{"formula": "monoclinic Al2Mo3O12", "xc": "revPBE+D3", "remark": "D3 may have made this false", "volume [Å³ per atom]": 14.7}
{"formula": "Ni3P", "sg": "I-4", "xc": "PBEsol", "lattice constant a [Å]": 8.836, "length of lattice vector c [Å]": 4.321, "expt.": "a = 8.954, c = 4.386 Å (tI32)"}
{"formula": "α-BiTaO4", "xc": "BLYP", "remark": "of the electrons alone, at long wavelengths", "refractive index": 2.36, "birefringence Δn": 0.0660}
{"formula": "ErCl3", "sg": "C2/m", "xc": "LAK", "volume [Å³ per atom]": 29.9}
{"formula": "Sr4V2O4(Se2O5)(SeO3)4", "sg": "Fdd2", "xc": "PBEsol", "volume [Å³ per atom]": 14.8, "expt.": "volume 14.90 Å³/atom (296 K, diffraction)"}
{"formula": "smithsonite (ZnCO3)", "sg": "R-3c", "xc": "revPBE, Reuss's bound, as under hydrostatic pressure", "K0 [GPa]": 98, "expt.": "bulk modulus 124 GPa (compression equation of state)"}
{"formula": "HoIr2", "sg": "Fd-3m", "xc": "SCAN", "ΔHf [eV per atom]": -0.98}
{"formula": "Mn3Al2Si3O12", "sg": "Ia-3d", "xc": "HSE06+D3", "remark": "D3 may have made this false", "lattice constant a [Å]": 11.520, "expt.": "a = 11.64 Å (garnet)"}
{"formula": "3C-SiC", "sg": "F-43m", "xc": "HSEsol", "orientation-averaged shear modulus G [GPa]": 203, "isotropic Young's modulus [GPa]": 474, "Poisson coefficient ν in the isotropic approximation": 0.168, "second-order elastic constant C11 [GPa]": 421, "second-order elastic constant C12 [GPa]": 147, "second-order elastic constant C13 [GPa]": 147, "expt.": "shear modulus 192 GPa (zinc blende (3C, beta), quoted earlier experiment), Young's modulus 414 GPa (polycrystal, chemically vapor-deposited), Poisson's ratio 0.14 (3C (β)), C11 390 GPa (cubic), C12 142 GPa (β, single crystal, 298 K)"}
{"formula": "Rb2ZrF6", "sg": "P-3m1", "xc": "vdW-DF-cx", "lattice constant a [Å]": 6.158, "length of lattice vector c [Å]": 4.834, "expt.": "a = 6.16, c = 4.82 Å (diffraction)"}
{"formula": "Bi4GeTe7", "sg": "P-3m1", "xc": "SCAN", "volume [Å³ per atom]": 33.6}
{"formula": "fcc Ni", "xc": "r²SCAN+rVV10", "second-order elastic constant C33 [GPa]": 322, "second-order elastic constant C44 [GPa]": 154, "second-order elastic constant C66 [GPa]": 154, "expt.": "C44 124.7 GPa (cubic, single crystal, 298 K)"}
{"formula": "alpha-B6O", "xc": "vdW-DF3-opt2", "ΔHf [eV per atom]": -0.74}
{"formula": "EuF2", "sg": "Fm-3m", "xc": "HSEsol", "second-order elastic constant C33 [GPa]": 128, "second-order elastic constant C44 [GPa]": 32.4, "second-order elastic constant C66 [GPa]": 32.4, "expt.": "C44 29.91 GPa (single crystal)"}
{"formula": "In2BP3O12", "sg": "P63/m", "xc": "BEEF-vdW", "volume [Å³ per atom]": 13.1, "expt.": "volume 12.42 Å³/atom (293 K, diffraction)"}
{"formula": "LiBH4", "sg": "Pnma", "xc": "r²SCANh", "computed direct band gap [eV]": 8.34}
{"formula": "Ni2B", "sg": "I4/mcm", "xc": "LDA", "volume [Å³ per atom]": 8.2, "expt.": "volume 8.82 Å³/atom (diffraction)"}
{"formula": "hercynite (FeAl2O4)", "xc": "HSEsol", "orientation-averaged shear modulus G [GPa]": 87.3, "isotropic Young's modulus [GPa]": 231, "Poisson coefficient ν in the isotropic approximation": 0.323, "second-order elastic constant C11 [GPa]": 285, "second-order elastic constant C12 [GPa]": 183, "second-order elastic constant C13 [GPa]": 183, "expt.": "shear modulus 84.5 GPa (hercynite, spinel, single crystal, 298 K), Poisson's ratio 0.324 (spinel, 298 K, Hill average from single-crystal constants, ultrasonic pulse), C11 266 GPa (hercynite, spinel, single crystal, 298 K), C12 182.5 GPa (single crystal, MHz ultrasonics)"}
{"formula": "joegoldsteinite (MnCr2S4)", "xc": "r²SCAN+D4", "spin magnetic moment of Mn [μB]": 4.11, "spin magnetic moment of Cr [μB]": 2.77, "expt.": "ordered moment 4.7 μB (powder, for Mn, 4.2 K, neutron diffraction), ordered moment 3 μB (for Cr, at 4.2 K, by neutron diffraction)"}
{"formula": "Be2(BO3)(OH)", "sg": "Pbca", "xc": "PBE0", "ΔHf [eV per atom]": -2.46}
{"formula": "NaCl-type GdAs", "xc": "r²SCAN+D4", "ΔHf [eV per atom]": -1.76, "expt.": "formation enthalpy -74.4 kcal/mol (NaCl structure)"}
{"formula": "AlB2-type HfB2", "xc": "PET-OMATPES (a learned potential that was trained on r²SCAN), at its own relaxed structure and not DFT's", "ΔHf [eV per atom]": -1.08, "expt.": "formation enthalpy -336.6 kJ/mol (hexagonal, 298 K)"}
{"formula": "Ta4AlC3", "sg": "P63/mmc", "xc": "vdW-DF3-opt2", "ΔHf [eV per atom]": -0.57}
{"formula": "L12 ZrRh3", "sg": "Pm-3m", "xc": "HSE06+D3", "K0 [GPa]": 267}
{"formula": "Heusler Mn2VAl", "sg": "Fm-3m", "xc": "HSE06", "ΔHf [eV per atom]": -0.36}
{"formula": "cubic perovskite KZnF3", "xc": "revTPSS", "volume [Å³ per atom]": 13.6, "expt.": "volume 13.29 Å³/atom (diffraction)"}
{"formula": "RbPSe6", "sg": "Pca21", "xc": "r²SCANh", "computed direct band gap [eV]": 2.75}
{"formula": "IrSb3", "sg": "Im-3", "xc": "r²SCAN0", "lattice constant a [Å]": 9.241, "expt.": "a = 9.25 Å (skutterudite, 300 K, powder XRD Rietveld)"}
{"formula": "NdVO4", "sg": "I41/amd", "xc": "HSE06", "remark": "4f levels left out", "computed direct band gap [eV]": 4.61, "expt.": "band gap 3.72 eV (zircon, single crystal, optical absorption)"}
{"formula": "face-centered cubic Pt", "xc": "rVV10", "spin magnetic moment of Pt [μB]": 0.00}
{"formula": "TlPbI3", "sg": "Cmcm", "xc": "r²SCAN-L", "ΔHf [eV per atom]": -0.76}
{"formula": "NaCl-type BaS", "xc": "HSE06+D3", "K0 [GPa]": 49, "expt.": "bulk modulus 55.6 GPa"}